AsNO (P-4); DFT-PBEsol; mean atomic volume 15.1 Å³/atom
In4BiSb3 (P-43m); PET-OMAD-S (machine-learned potential); largest normal-mode wavenumber at the simulation cell's Brillouin-zone center 171.4 cm^-1; mixing enthalpy with respect to F-43m InSb and F-43m InBi 3.623 meV atom⁻¹
Fe2Al (#140); SOGGA; calculated bandgap 0.00 eV
Ga2O3 (#148), at 3 GPa; DFT (LDA); mean atomic volume 9.9 Å³/atom; vs experimental value: Ga2O3 (C2/m) at ambient pressure: volume 10.44 Å³/atom (273 K, diffraction)